DFT results

HSE06@PBE gives Al2BN3 (space group P3m1) (external pressure of 6 GPa) a computed min. direct gap of 6.187 eV.

When GaN (hexagonal, P63mc) is measured, the band gap is 3.5 eV (0 K). GLLB-SC gives GaN (space group P6_3/mmc) (relaxed from the NiAs structure type) a computed min. direct gap of 2.142 eV.

PBE0 predicts that Sc2PbS4 (space group Pnma) (+1.2% (001) biaxial strain) has a computed min. direct gap of 3.329 eV.

vdW-DF-cx predicts that Zr3Si3N8 (space group P-6) (+0.8% biaxial strain in the (0001) plane) has a computed min. direct gap of 2.070 eV.

HSE06@PBE predicts that LaLuTa2O8 (space group C2) (+2% biaxial strain in the (001) plane, other dimensions held) has a computed min. direct gap of 5.994 eV.

PBEsol0 predicts that MgZn5O6 (space group P-3m1) has a computed min. direct gap of 3.472 eV.

Experimentally, MgNb2O6 (Pbcn) has an optical gap of 4.2 eV (single crystal, 15 K, optical absorption edge). revPBE predicts that MgNb2O6 (space group P2/c) has a computed min. direct gap of 0.742 eV.

hybrid DFT (HSE06) gives YScInAlO6 (space group R3) (-1.5% uniaxial strain along [1-100]) a computed min. direct gap of 5.500 eV.

HSE06@PBE predicts that a sheet of Zn2In2O5 has a computed min. direct gap of 2.942 eV.

In experiments on unstrained TiO2 (brookite, Pbca), the band gap is 3.2 eV. DFT-PBE gives brookite TiO2 (space group Pbca) (+3% uniaxial strain along [010]) a computed min. direct gap of 2.364 eV.

HSEsol gives Sr3HfTi2O9 (space group P4/mmm) a computed min. direct gap of 3.509 eV.

HSE06@PBE predicts that MgZnHfSnO6 (space group R3) has a computed min. direct gap of 5.098 eV.

In experiments on Sb2SeTe2 (R-3m), the band gap is 0.34 eV (296 K, optical transmission). GW (G0W0 from PBE) gives Sb2SeTe2 (space group R3m) a computed min. direct gap of 0.237 eV.

DFT-PBE gives Sr2SnTiO6 (space group I4/m) a computed min. direct gap of 2.906 eV.

DFT (r2SCAN) gives C7Si (space group P3m1) a computed min. direct gap of 3.823 eV.

DFT (LDA) predicts that Ti2Ni2AlSb (space group R3m) (+1.6% (0001) biaxial strain) has a computed min. direct gap of 0.532 eV.

DFT-PBE predicts that AuSbS2 (space group P3m1) (remark: doubtful: the gap is so narrow that the bands may be crossed or inverted) has a computed min. direct gap of 0.403 eV.

In the lab, MnPSe3 (R-3) shows a band gap of 2.29 eV (295 K, optical transmission) and an ordered moment of 4.67 μB (for Mn, give or take 0.15, at 15 K, by neutron total scattering, on a powder). hybrid DFT (HSE06) predicts that MnPSe3 (space group R-3) has a computed min. direct gap of 2.200 eV and a max. atomic spin moment ms of 4.452 μ_B.

B3LYP gives CdZnSeTe (space group Pmm2) (-1.6% (100) biaxial strain) a computed min. direct gap of 1.794 eV.

PBE+D3(BJ) gives ordered GaSe0.5S0.5 (space group P3m1) (+2% uniaxial deformation along [11-20]) a computed min. direct gap of 0.812 eV.

Measurements on CsCuCl3 (hexagonal, P6122) find an optical gap of 2.2 eV (film, 298 K, direct, UV-Vis Tauc plot). hybrid DFT (HSE06) predicts that CsCuCl3 (space group C222_1) has a computed min. direct gap of 0.804 eV.

HSE06@PBE gives Sr2Pb2O3S (space group Fmm2) (+1.6% (001) biaxial strain, out-of-plane dimension fixed) a computed min. direct gap of 1.226 eV.

DFT (r2SCAN) gives HfSiO4 (space group Cmmm) a computed min. direct gap of 2.213 eV.

When unstrained AgCuS (room-temperature orthorhombic (beta), Cmc21) is measured, the band gap is 0.9 eV (optical diffuse reflectance). hybrid DFT (HSE06) gives AgCuS (space group Cmcm) (-3.6% (010) biaxial strain, out-of-plane dimension fixed) (remark: doubtful: the step to a band edge, which was taken from another method's bands, may not hold here) a computed min. direct gap of 0.798 eV.